First-principles data

compound & symmetry & system & experiment & functional & remark & result \\
\hline
ZrTiCo & Pnma & - & - & DFT-r2SCAN & - & G 39 GPa; Young's modulus 107 GPa \\
LiNi6Si4 & P-6m2 & - & - & DFT-r2SCAN & - & G 59 GPa; Young's modulus 159 GPa \\
Y$_{2}$ZrO$_{5}$ & P2$_{1}$/c & - & - & HSEsol & - & V/N 13.0 Å³/atom \\
LaMg$_{3}$Ga$_{2}$(11$\bar{2}$1) surface & P6/mmm & - & - & DFT-r2SCAN & - & work function Φ 3.43 eV \\
MnFe$_{2}$Co$_{4}$Ge(116) surface & I4/mmm & - & - & DFT-r2SCAN & - & surface energy per unit area 2.44 J m-2 \\
Pb$_{3}$CrO$_{6}$ & Cmc2$_{1}$ & - & - & DFT-r2SCAN & - & maximum longitudinal piezoelectric constant e$_{33}$ 0.44 C/m²; largest thin-film transverse piezoelectric coefficient e31,f 1.04 C/m²; hydrostatic piezoelectric charge coefficient 0.135 pC/N; lowest eigenvalue of the piezoelectric strain tensor d$_{3jk}$ (field along polar axis 3) -2.0 pC/N \\
terbium pyrogermanate & Fd$\bar{3}$m & - & - & DFT-r2SCAN & - & G 124 GPa; Young's modulus 312 GPa \\
LiIn$_{4}$AlSe$_{8}$ & P$\bar{4}$2m & - & - & at 0 K, r2SCAN+rVV10 & - & largest linear electro-optic coefficient at constant strain 5.64 pm/V; highest clamped EO figure of merit n³r 86.7 pm/V; clamped (n³r/ε)_max with ε along the field 8.28 pm/V \\
wurtzite-stannite copper cadmium germanium sulfide & - & temperature: 300, mass of: Ge, mass: 28.1 & - & Boltzmann equation in r2SCAN, with Ge's mass set to 28.1 & - & off-diagonal share of the phonon thermal conductivity at 300 K from r2SCAN Boltzmann transport with one atomic species assigned a different mass 3.09 %; relative weight of four-phonon processes in the scattering of heat-conducting phonons at 300 K after changing the mass of one atomic species (r2SCAN Boltzmann transport) 17.7 %; phonon MFP at 50% κ$_{L}$ accumulation at 300 K from the r2SCAN BTE with the atomic mass of one element modified 153.6 nm; a-axis lattice thermal conductivity κ$_{lat}$ at 300 K with mass substitution on one element (r2SCAN, phonon BTE) 4.77 W/m-K; b-axis lattice thermal conductivity at 300 K (BTE, r2SCAN) with the atomic mass of one element changed 3.59 W/m-K; c-axis lattice thermal conductivity at 300 K from the Boltzmann transport equation in r2SCAN with the atomic mass of one element altered 4.67 W/m-K \\
CaBeSi$_{2}$As$_{4}$ & I$\bar{4}$ & - & - & DFT-HSE06 & - & formation enthalpy -0.26 eV atom⁻¹ \\
ordered CuGa$_{0.5}$Al$_{0.5}$Te$_{2}$ & I$\bar{4}$ & - & CuGa0.5Al0.5Te2 (alloy, I-42d): band gap = 1.65 eV (film, optical absorption) & HSE06+D3 & - & theoretical smallest direct gap 1.89 eV; density 5.80 g/cc; E$_{hull}$ (compound itself excluded from the hull) 0 meV atom⁻¹ \\
distrontium rhodate(001) surface & I4$_{1}$/acd & - & - & DFT-r2SCAN & - & surface energy per unit area 0.67 J m-2 \\
OsAl & Pm-3m & (111) surface & - & DFT-r2SCAN & - & surface energy per unit area 2.69 J m-2 \\
ordered Hg$_{0.25}$Zn$_{0.75}$Te & I$\bar{4}$2m & carriers: holes, per-atom: 0.1 & - & DFT-r2SCAN & - & superconducting T$_{c}$ at 0.1 holes/atom (r2SCAN) 0.0 K; superconducting critical temperature T$_{c}$ at a hole doping of 0.1 per atom (anisotropic theory, r2SCAN) 0.0 K; λ (r2SCAN, 0.1 holes/atom) 0.26; r2SCAN logarithmically averaged phonon energy ħω_log at a doping of 0.1 holes per atom 7.8 meV \\
V$_{4}$CrOs & Cmmm & - & - & DFT-r2SCAN & - & V/N 12.9 Å³/atom \\
HgZnSeS & R3m & - & - & AMSET without the carriers' screening of phonons (r2SCAN's bands fitted to HSE06's, with spin-orbit coupling) & - & n-type carrier mobility at 600 K computed with AMSET 151 cm² V⁻¹ s⁻¹; AMSET-calculated power factor (PF) at 600 K, maximised over electron concentration 3.5 μW/(cm K²); Seebeck coefficient calculated with AMSET at 600 K and an electron concentration of 10¹⁹ cm⁻³ -135 μV K⁻¹; ZT at optimal n-type doping (T = 600 K, assumed κ$_{L}$) 0.18; AMSET electron mobility along the second-best axis at 600 K 150 cm² V⁻¹ s⁻¹; polar optical phonon scattering rate of electrons in the pure crystal at 600 K 89.5 per ps \\
CaMg$_{2}$Bi$_{2}$ & P$\bar{3}$m1 & - & - & r2SCAN's bands fitted to HSE06's (with spin-orbit coupling) & - & band gap used in the calculation (HSE06 with spin-orbit coupling) 0.46 eV \\
ordered InAs$_{0.25}$P$_{0.75}$(110) surface & I$\bar{4}$2m & - & - & r2SCAN+rVV10 & - & surface energy per unit area 0.81 J m-2 \\
BaNi$_{2}$F$_{6}$ & Pnma & - & - & r2SCAN+U & - & magnetization M 0.00 μB per atom \\
indium monosulfide & P6$_{3}$/mmc & - & - & rev-vdW-DF2 & - & magnetization M 0.00 μB per atom \\
Ag$_{2}$MgGeO$_{4}$ & I$\bar{4}$ & - & - & harmonic phonons in HSE06 (as a correction to r2SCAN's) & - & HSE06 mean phonon frequency ⟨ω⟩ 320 cm-1; zero-point vibrational energy calculated with HSE06 59.5 meV atom⁻¹; lowest phonon frequency at cell-doubling wavevectors (HSE06, negative if imaginary) 34 cm-1; highest phonon wavenumber from the HSE06 hybrid functional 794 cm-1 \\
Rb$_{2}$NaVOF$_{5}$ & I4mm & - & - & r2SCAN+U & the magnetic order is undecided & magnetization M 0.10 μB per atom \\
ytterbium(II) bromide(120) surface & Pbcn & - & - & DFT-r2SCAN & perhaps lowered by a distortion & surface energy per unit area 0.48 J m-2 \\
La(CN$_{2}$)F & Cmcm & - & - & the Bethe-Salpeter equation for an X-ray absorption spectrum (on r2SCAN's bands) & - & BSE-calculated cross-section σ at the first peak of the fluorine K-edge NEXAFS spectrum 0.90 Mb \\